First-principles data

[r2SCAN] Sn3SeTe2 in P-3m1: mean atomic volume = 30.5 Å³ per atom
[r2SCAN+D3(BJ)] C8H5ClN4 in P-1, -0.5% biaxial strain in the (001) plane: unit-cell parameter a = 3.671 Å, lattice parameter b = 9.825 Å, c = 11.31 Å, density ρ = 1.624 g cm⁻³, mean nearest-neighbour (NN) spacing = 1.218 Å, minimum first-shell distance around C = 1.081 Å [experimental value: C8H5ClN4 (P-1): a = 3.755, b = 10.098, c = 11.314 Å (187 K, X-ray diffraction, on the paper's own axes)]
[r2SCAN] TaP in I4_1md, ε_biax = -3% in the (100) plane: reflectance R at λ = 589 nm = 49.33 %, refractive index at a wavelength of 589 nm = 4.289, refractive index at a wavelength of 193 nm = 2.668, extinction coefficient k at 193 nm = 2.506
[PBEsol] LuNiC2 in P4/nmm: DOS within ~0.2 eV of E_F = 0.418 states/eV per atom, shear modulus (VRH average) = 106.4 GPa, VRH-averaged elastic modulus E = 270.2 GPa, second-order elastic constant C11 = 317.4 GPa, second-order elastic constant C12 = 150.6 GPa, second-order elastic constant C13 = 105.1 GPa
[optPBE-vdW] Ga5Al3Bi8 in Amm2: DOS within ~0.4 eV of E_F = 0.094 states/eV per atom
[Tersoff (force field)] 21R-SiC in R3m, uniaxial [1-100] strain of -3%: elastic strain energy = 13.30 meV per atom, uniaxial stress (tension positive) = -13.68 GPa
[HSE06] HfZrO4 in Cmmm, shear strain of +1.5% between the [100] and [001] directions (remark: doubtful): m_e* = 0.84 m₀
[r2SCAN+SOC] Pd2CuSn4 in R-3m, (11-20)-plane biaxial strain: +3%, cell clamped out of plane: computed band gap E_g = 0.00 eV
[HISS] C4H6N6O3 in C2/c, ε_biax = -1.2% in the (001) plane: computed E_g^dir = 3.835 eV
[r2SCAN] TaCo5Al4 in P4/mmm: DOS within ~0.2 eV of E_F = 0.348 states/eV per atom
[r2SCAN] LiHfPtGa in F-43m: onset of the high-absorption region (α ≥ 10/μm) = 2.287 eV, reflectance R at λ = 589 nm = 46.35 %, refractive index at a wavelength of 589 nm = 5.266
[HSE06] AgLi2IrH6 in P-3m1: mean atomic volume = 10.8 Å³ per atom
[SevenNet-0 (machine-learned potential)] NaAu3MnTe4 in P-43m: mean atomic volume = 32.0 Å³ per atom
[SCAN0] CaHfSe3 in Amm2: onset of the high-absorption region (α ≥ 10/μm) = 2.808 eV, reflectance R at λ = 589 nm = 24.31 %, refractive index at a wavelength of 589 nm = 2.945, extinction coefficient k at 589 nm = 0.000, refractive index at a wavelength of 193 nm = 1.850, extinction coefficient k at 193 nm = 1.538
[PBEsol] orthorhombic Sb2O3 in Pccn, uniaxial [001] strain of -1.5%: unit-cell parameter a = 4.935 Å, lattice parameter b = 12.25 Å, c = 5.301 Å, density ρ = 6.040 g cm⁻³, mean nearest-neighbour (NN) spacing = 2.020 Å, minimum first-shell distance around Sb = 2.008 Å [experimental value: Sb2O3 (beta, orthorhombic valentinite, Pccn): a = 4.891, b = 12.43, c = 5.406 Å (20 K, powder neutron diffraction, on the paper's own axes); unstrained Sb2O3 (valentinite, Pccn): density 5.844 g/cm³ (X-ray)]
[SCAN+rVV10] In7GaSe4S4 in P3m1, under 1 GPa: hole effective mass (harmonic mean over directions) = 0.290 m₀
[PBEsol] SrZrFe4Ge4 in C2/m, spin polarisation off (remark: doubtful): energy difference E − E(FM start) = 168.2 meV per Fe atom
[PBEsol] MnFeCoPt in I-4m2, lattice parameters set to MnFeCoNi values: longitudinal wave speed c_L in a polycrystal = 6.774 km s⁻¹, polycrystalline transverse sound velocity = 3.609 km s⁻¹, Debye temperature derived from elastic moduli = 550.6 K
[r2SCAN+D3(BJ)] Hf2NbS5Te in Cm, uniaxial [100] strain of -1%: unit-cell parameter a = 18.46 Å, lattice parameter b = 3.576 Å, c = 6.154 Å, density ρ = 6.030 g cm⁻³, mean nearest-neighbour (NN) spacing = 2.531 Å, minimum first-shell distance around S = 2.482 Å
[PBEsol] Mg2HgZnTe4 in R3m: hole effective mass (harmonic mean over directions) = 0.171 m₀, shear modulus (VRH average) = 14.04 GPa, VRH-averaged elastic modulus E = 37.74 GPa, second-order elastic constant C11 = 62.29 GPa, second-order elastic constant C12 = 29.63 GPa
[r2SCAN] Ru2NiSnSi2 in P4/mmm, lattice parameters set to Ru2NiGeSi2 values (remark: doubtful: a control may not isolate what it is meant to, or may not be quite as described): second-order elastic constant C44 = 103.4 GPa
[r2SCAN] TiSn3S4Te4 in C2, +1.5% biaxial strain in the (100) plane, other dimensions held: mean nearest-neighbour (NN) spacing = 2.639 Å, minimum first-shell distance around S = 2.416 Å, longest center-to-vertex distance in the S coordination polyhedron = 2.689 Å
[LDA] CdBi2S4 in R-3m: formation enthalpy = -0.63 eV atom⁻¹
[r2SCAN] BiVF6 in Fm-3m (remark: doubtful: the average over energy may be far from the value at the Fermi level itself, and can even change the other way): DOS within ~0.2 eV of E_F = 1.012 states/eV per atom
[r2SCAN] CdGeZn2O4 in P2/m: mean atomic volume = 11.4 Å³ per atom
[DSH] Sr2MgI6 in C2/m: computed band gap E_g = 5.27 eV
[PET-OMat-S (machine-learned potential)] Ru2Co5Ni3 in P3m1: second-order elastic constant C44 = 83.78 GPa, Poisson's ratio ν_H in the Hill approximation = 0.292, longitudinal wave speed c_L in a polycrystal = 5.841 km s⁻¹, polycrystalline transverse sound velocity = 3.164 km s⁻¹, Debye temperature derived from elastic moduli = 464.7 K
[mBEEF] Sr2Al2Se5 in Ima2 (remark: doubtful: it includes the strain energy of another functional's geometry): formation enthalpy = -1.45 eV atom⁻¹
[TASK] CsICl6 in R-3 (remark: doubtful): m_e* = 1.89 m₀
[LDA] KAg3F6 in Cmmm: computed band gap E_g = 0.00 eV
[B3PW91] Zn3S2Se in P63mc, at 2 GPa: computed band gap E_g = 3.27 eV
[r2SCAN] TiNb11 in Immm, under 8 GPa: unit-cell parameter a = 4.609 Å, lattice parameter b = 9.177 Å, c = 9.725 Å, density ρ = 8.638 g cm⁻³, mean nearest-neighbour (NN) spacing = 2.788 Å, minimum first-shell distance around Ti = 2.818 Å